First-principles data

Calculations on Eu₂ZnH₆ (P3̄m1) with MACE-MPA-0 (machine-learned potential) yield an elastic constant C44 of 51.59 GPa, a Poisson's ratio (Voigt–Reuss–Hill average) of 0.158, a polycrystalline longitudinal elastic wave velocity vl of 4.232 km/s, a transverse sound velocity vt of the polycrystalline aggregate of 2.699 km/s and a ΘD (elastic) of 401.8 K.
Calculations on TiCoGe (P6̄2m) with r²SCAN yield a mean density of states in a window of roughly ±0.2 eV centred on EF of 0.593 states/eV per atom, a spin polarization near the Fermi level of 10.86 % and a maximum local spin moment of 0.654 μB.
Experimentally, unstrained CaC2 (P-1) has a volume of 16.32 Å³/atom (diffraction). Calculations on CaC₂ (I4/mmm) ((110) biaxial strain, ε = -1.2%) with PET-OMAD-S (machine-learned potential) yield a volume per atom of 15.1 A^3/atom.
With PET-OMAD-S (machine-learned potential), we obtain for PbZnS₂ (I4̄2d) a lowest ω_opt(Γ) (< 0 if imaginary) of 39.09 cm^-1.
With HSE06, we obtain for Sc₂Rh₄ZnSn (R3̄m) a mean density of states in a window of roughly ±0.2 eV centred on EF of 0.120 states/eV per atom.
With PBEsol, we obtain for GaAl₂N₂As (P3m1) ((101̄0) biaxial strain, ε = -0.75%) a mean density of states in a window of roughly ±0.4 eV centred on EF of 0.149 states/eV per atom, an elastic strain energy of 1.325 meV/atom and a mean biaxial stress (tension positive) of -1.954 GPa.
With r²SCAN, we obtain for ordered Sn₀.₆₂₅Si₀.₃₇₅ (P4̄m2) (+2.25% shear deformation between [110] and [001]) an average nearest-neighbor distance of 2.617 Å, a shortest Sn–X distance (X in the first shell) of 2.612 Å and a maximum distance from Sn to its first-shell neighbors of 2.790 Å.
Experiment gives Fe3Si (Fm-3m) a volume of 11.34 Å³/atom (diffraction). With SevenNet-0 (machine-learned potential), we obtain for Fe₃Si (Fm3̄m) a volume per atom of 11.0 A^3/atom.
Calculations on Pb₃ZnTe₄ (P4̄3m) with r²SCAN yield a volume per atom of 42.5 A^3/atom.
With LDA, we obtain for HfMgTi₂Bi₂ (I4mm) a calculated E_gap of 0.00 eV.
With r²SCAN+D3(BJ), we obtain for TeAsCl (P3m1) an elastic constant C33 of 36.83 GPa, an elastic constant C44 of 14.51 GPa and a Poisson's ratio (Voigt–Reuss–Hill average) of 0.242.
With PBEsol+DMFT, we obtain for ZnAg2Mn2O6 (R-3) a max. long-lived d moment (PM state) of 2.976 μB and a maximum instantaneous local moment of a d shell of 3.171 μB.
Calculations on ordered CdSe₀.₇₅Te₀.₂₅ (Cm) with PBEsol yield a harmonic mean of the directional hole effective masses of 0.137 m0.
Calculations on Ti₃Mo₂Ru₅ (P4/mmm) with MACE-MPA-0 (machine-learned potential) yield a volume per atom of 14.7 A^3/atom.
Calculations on SnSi3C2Ge2 (P-4m2) with PBEsol yield a ΔHf of 0.08 eV per atom.
With r²SCAN, we obtain for Ba4RhAg3 (R-3m) a bulk modulus of 30 GPa.